YAs15O24 (space group Pm) by G0W0 with spin-orbit coupling -> calculated band gap 4.51 eV
PdSn2 (space group I41/acd) by r2SCAN meta-GGA -> calculated band gap 0.00 eV [measured: band gap = 0 eV (a metal, no gap)]
half-Heusler MgNiSb (space group F-43m, cubic) by r²SCANh -> calculated band gap 0.00 eV
LaGaTe2 (space group R-3m) by r2SCAN meta-GGA -> calculated band gap 0.78 eV